Computed values

wurtzite ZnO in P6₃mc, no. 186, ε_[0001] = +2.25%, uniaxial | Tersoff (force field) | volume per atom: 12 Å³ per atom; vs experiment: unstrained ZnO (P63mc): volume 11.80 Å³/atom (diffraction)
hexagonal ZnS | CHGNet 0.3.0 (machine-learned potential) | volume per atom: 20 Å³ per atom; vs experiment: volume 19.81 Å³/atom (diffraction)
rock-salt ScS, ε_[110] = +1.5%, uniaxial | PET-MAD-S 1.6 (machine-learned potential) | volume per atom: 18 Å³ per atom; vs experiment: unstrained ScS (Fm-3m): volume 17.23 Å³/atom (diffraction)
anatase TiO₂ in I4₁/amd, no. 141, at 3 GPa | DFT (LDA) | volume per atom: 11 Å³ per atom; vs experiment: TiO2 (I41/amd) at ambient pressure: volume 11.35 Å³/atom (298 K, diffraction)
alpha-Ca, at 1 GPa | DFT (r2SCAN) | volume per atom: 41 Å³ per atom; vs experiment: Ca (Fm-3m) at ambient pressure: volume 43.34 Å³/atom (diffraction)
hcp Sr in P63/mmc | DFT (PBE) | volume per atom: 55 Å³ per atom; vs experiment: Sr (Fm-3m): volume 56.32 Å³/atom (diffraction)
rock-salt MgS in Fm-3m, no. 225, ε_[110] = +3%, uniaxial | SevenNet-0 (machine-learned potential) | volume per atom: 18 Å³ per atom; vs experiment: unstrained MgS (Fm-3m): volume 17.61 Å³/atom (diffraction)
AuZn2 in Fm-3m | PBE+D3 | volume per atom: 18 Å³ per atom
SnW₃O₈ in Immm, no. 71 | DFT (PBE) | volume per atom: 12 Å³ per atom
hawleyite (CdS), biaxially strained by +3% in the (001) plane | Stillinger-Weber (force field) | volume per atom: 26 Å³ per atom; vs experiment: unstrained CdS (F-43m): volume 24.81 Å³/atom (diffraction)
rock-salt KH | PBEsol+D3 | volume per atom: 22 Å³ per atom; vs experiment: volume 23.15 Å³/atom (diffraction)
rock-salt CdO | DFT (PBEsol) | volume per atom: 13 Å³ per atom; vs experiment: volume 12.94 Å³/atom (diffraction)